- rhombohedral InGa4Al2As7 (No. 160): MACE-MPA-0 (machine-learned potential) V/N 24 Å^3/atom
- monoclinic C6F4I2 (No. 14): r²SCAN+D3(BJ) V/N 18 Å^3/atom [expt.: volume = 17.39 Å³/atom (180 K, diffraction)]